DFT results

When La$_2$Co$_2$PbGe$_3$Si$_2$ (Cm) is calculated with MACE-MPA-0 (machine-learned potential), the transverse speed of sound in a polycrystal is 2.367 km/s and the elastic Debye temperature is 292.3 K.

We ran DFT (PBEsol) on Pd$_7$Cu (Fmmm) and found that its density is 11.81 g/cm³, its mean distance to the nearest neighbour is 2.690 Å, its lattice constant a is 5.429 Å, its lattice constant b is 7.702 Å, its lattice constant c is 10.88 Å and its mean distance from the Pd site to its 12 nearest neighbours is 2.720 Å.

We ran GAM on copper(I) dicyanamide (CuC$_2$N$_3$) (Pnma) (remark: doubtful) and found that its mean electron effective mass is 0.67 electron masses.

We ran DFT (PBEsol) on In3PtAu2 (P4/mmm) and found that its volume is 18.9 Å³ per atom.

When Ag$_6$PNbS$_8$ (P$\bar{4}$m2) is calculated with LAK, the computed band gap is 1.86 eV.

We ran rev-vdW-DF2 on sulfuryl chloride (SO$_2$Cl$_2$) (Fdd2) and found that its computed smallest direct gap is 3.570 eV.

When AgSeO3 (P21/m) is calculated with HSE06 hybrid DFT, the computed band gap is 1.90 eV.

We ran r2SCAN meta-GGA on Na$_2$ThSb$_2$ (P$\bar{3}$m1) (remark: doubtful) and found that its hole mass (harmonic mean over directions) is 0.414 m_e.

We ran WC on HgCd$_4$S$_2$Te$_3$ (R3m) (remark: doubtful: it includes the strain energy of another functional's geometry) and found that its formation energy is -0.36 eV per atom.

When C$_{15}$H$_{10}$O$_2$ (P$\bar{1}$) (1.5 GPa) is calculated with rVV10, the volume is 8.6 Å³ per atom. When C15H10O2 (P-1) at ambient pressure is measured, the volume is 9.78 Å³/atom (296 K, diffraction).

When NbW$_3$S$_7$Se (P3m1) (+0.75% isotropic strain within the (0001) plane) is calculated with rev-vdW-DF2, the computed band gap is 0.00 eV.

We ran r2SCAN meta-GGA on Pb$_4$MgS$_3$Se$_2$ (I4mm) and found that its volume is 26.4 Å³ per atom.

We ran DFT (PBEsol) on Ni$_3$Ga (I4/mmm) and found that its volume is 11.0 Å³ per atom.

When Ta4Au (Fmmm) (-0.8% biaxial strain in the (001) plane) is calculated with r2SCAN meta-GGA, the density of states within about 0.2 eV of the Fermi level is 0.937 states/eV per atom, the energy relative to the unstrained cell is 1.928 meV/atom and the mean in-plane stress, positive in tension is -1.797 GPa.

When CaLa$_2$HfO$_6$ (P$\bar{6}$m2) is calculated with mBEEF, the computed band gap is 0.92 eV.

When TaV$_2$Cr$_4$Mo (Pmmm) is calculated with HSE06 hybrid DFT, the elastic Debye temperature is 345.4 K.